According to r2SCAN+rVV10, rhombohedral ScInO<sub>3</sub> (R-3, #148) has a cell volume per atom of 12 Å^3/atom.
At the r2SCAN+D3(BJ) level, MgSn2O3 (Cmme) shows a calculated band gap of 0.0 eV.
At the PBE+D3 level, the (110) surface of Na2LiGaAs2 (Cmce) (9.2 Å film) (remark: doubtful: it includes the strain energy of another functional's geometry) shows a specific surface energy of 0.8 J m-2.
At the r2SCAN level, fergusonite YNbO<sub>4</sub> (C2/c, #15) shows a mean high-frequency relative permittivity of 4.469 and a n<sub>avg</sub> (long-wavelength limit, mean over directions) of 2.114.
At the r2SCAN level, a neutral O vacancy in corundum-type In2O3 (R-3c) (40-atom cell) shows an avg. 1NN radial relaxation around the defect (+ outward, − inward) of -0.048 Å and a maximum change in position of a host atom of 0.216 Å.
According to LDA, Br incorporated on the Se sublattice (Br<sub>Se</sub>) in hexagonal Sc<sub>2</sub>CuS<sub>3</sub>Se (P-6m2, #187) (1 in every 4 substituted) (remark: doubtful: it includes the strain energy of another functional's geometry) has a ΔE<sub>sub</sub> of 0.1 eV.
At the WC level, tetragonal TiAu<sub>2</sub>(001) surface (I4/mmm, #139) (thickness t = 8.5 Å) shows a net magnetization of 0.1 Bohr magnetons per atom.
According to PBEsol, rhombohedral ZnSiN<sub>2</sub> (R3m, #160) has a lowest optical-branch frequency at the BZ center (negative for an imaginary mode) of 163.1 cm-1.
At the PBE+D3(BJ) level, a free-standing 2D crystal of 6R-TaS<sub>2</sub> (2-layer) (remark: doubtful) shows an electron work function of 5.1 eV. As measured, TaS2 (P63/mmc) has a work function of 5.6 eV.
According to PW91, cubic W<sub>3</sub>GaN (Pm-3m, #221) has a density of electronic states g(E) within roughly 0.4 eV on either side of the Fermi level of 0.453 states/eV per atom.
According to PBEsol, orthorhombic W<sub>2</sub>Mo(001) surface (Fmmm, #69) (thickness t = 6.7 Å) has an average nearest-neighbor distance of 2.662 Å, a slab thickness d between the centres of the outermost atoms of 4.298 Å and a closest atom–atom distance of 2.662 Å.
At the r2SCANh level, GeSb2Se2Te2 (R3m) shows a calculated minimum direct energy gap of 0.602 eV.
At the PBEsol level, monoclinic In<sub>3</sub>Ga<sub>2</sub>P<sub>3</sub>SbAs (Pm, #6) (remark: doubtful: it includes the strain energy of another functional's geometry) shows an energy relative to the composition-weighted average of In<sub>3</sub>Ga<sub>2</sub>P<sub>3</sub>As<sub>2</sub> and In<sub>3</sub>Ga<sub>2</sub>P<sub>3</sub>Sb<sub>2</sub> in their Cm forms of 1.640 meV atom⁻¹.
At the r2SCAN level, hexagonal HfZrN<sub>2</sub>(11-20) surface (P-6m2, #187) (thickness t = 4.8 Å) shows an electron work function of 3.8 eV.
According to r2SCAN, hexagonal HfReSi(10-10) surface (P-62m, #189) (thickness t = 12.0 Å) has a density of electronic states g(E) within roughly 0.2 eV on either side of the Fermi level of 0.432 states/eV per atom.
At the PBEsol level, rhombohedral CdAl<sub>4</sub>(10-11) surface (R-3m, #166) (thickness t = 7.5 Å) shows a density of electronic states g(E) within roughly 0.2 eV on either side of the Fermi level of 0.389 states/eV per atom.
At the r2SCAN level, trigonal Hf<sub>2</sub>CN(10-10) surface (P-3m1, #164) (thickness t = 5.4 Å) shows a calculated band gap of 0.0 eV.
According to r2SCAN, rhombohedral ScAlN<sub>2</sub> (R-3m, #166) ((0001) biaxial strain ε = +2% (a {111} plane of the underlying cubic structure)) has a calculated maximum gap around the Fermi energy of 0.855 eV and a calculated electronic gap between occupied and empty levels of 0.855 eV.
At the EAM (force field) level, tetragonal FeCoNi (I4mm, #107) shows a B<sub>0</sub> of 155 GPa. Measurements on FeCoNi (alloy, Fm-3m) find a bulk modulus of 177 GPa (from single-crystal sound velocities).
At the r2SCAN level, Ga incorporated on the Al sublattice (Ga<sub>Al</sub>) (site 1 of 3) in trigonal InAlPAs (P3m1, #156) (1 in every 9 substituted) shows a calculated maximum gap around the Fermi energy of 1.160 eV and a calculated electronic gap between occupied and empty levels of 1.160 eV.
According to LDA, the (0001) surface of MnCo2 (P-3m1) (5.9 Å film) (remark: doubtful) has a specific surface energy of 2.7 J m-2.
According to r2SCAN, a film, in (001) orientation, of NiAl<sub>2</sub> (~12 Å thick ({001} of the parent tetragonal lattice)) has a density of electronic states g(E) within roughly 0.2 eV on either side of the Fermi level of 0.444 states/eV per atom.
At the HSE06@PBE level, GeSn3O8 (P2/m) shows a calculated maximum gap around the Fermi energy of 2.744 eV and a calculated electronic gap between occupied and empty levels of 2.744 eV.
At the PBE level, a (100) film of Pt2Pd3 (about 8 Å thick ({211} on the underlying cubic axes)) shows a density of electronic states g(E) within roughly 0.2 eV on either side of the Fermi level of 2.022 states/eV per atom.